PBEsol gives Ga₅CoTi in P4/mmm a density of states within about 0.2 eV of the Fermi energy of 0.418 states/eV per atom.
PBEsol predicts that ordered Ge₀.₅Si₀.₅O₂ in I4₁md (+1% biaxial strain in the (001) plane) has a (001) out-of-plane strain of -0.541 %.
PBE predicts that ordered Ge₀.₂₅Si₀.₇₅ in P3m1 has a cell length a of 3.896 Å, a cell parameter along the c axis of 19.32 Å, a volumetric mass density of 3.077 g/cm³, an average nearest-neighbor distance of 2.390 Å, a min. Si–1NN distance of 2.380 Å and a first-shell Si bond distance (max.) of 2.432 Å.
PET-MAD-S 1.6 (machine-learned potential) gives AlSb in F-43m an average volume per atom of 29.6 Å³ per atom. In the lab, it shows a volume of 28.86 Å³/atom (diffraction).
LDA gives Ga₂NP in R3m (-0.8% uniaxial strain along [0001]) an average volume per atom of 15.3 Å³ per atom.
PBEsol predicts that AgCsP₂S₆ in Imm2 has a formation energy per atom of -0.39 eV per atom.
PBEsol+D3 gives ordered ZnS₀.₅Se₀.₅ in P3m1 (+2.25% biaxial strain in the (0001) plane, other dimensions held) a directional harmonic mean hole mass ⟨1/mh*⟩⁻¹ of 0.328 m_0.
PET-OMat-S (machine-learned potential) predicts that rock-salt ZrC in Fm3̄m has an average volume per atom of 13.1 Å³ per atom. Experimentally, ZrC (Fm-3m) has a volume of 12.98 Å³/atom (298 K, diffraction).
PBEsol gives an ultrathin sheet of ScSb₃Se₃Te₃ a conduction band minimum below the vacuum level of 4.51 eV.
MACE-MPA-0 (machine-learned potential) gives Pt₃Fe₂ in I4/mmm a formation energy per atom of -0.22 eV per atom.
PBE predicts that trigonal Te in P3₁21 (-1% biaxial strain in the (0001) plane) has a lowest ω_opt(Γ) (< 0 if imaginary) of 80.89 cm-1.
PBEsol predicts that Al₃B₅As₈ in Pm has a density of states within about 0.4 eV of the Fermi energy of 0.237 states/eV per atom.